Simulation summary

Compound; Symmetry; System; Functional; Cell volume per atom [Å^3/atom]; measured
NbSiAs; #129; -2% biaxial strain in the (110) plane; HSE03; 15.4; unstrained NbSiAs (P4/nmm): volume 16.04 Å³/atom (diffraction)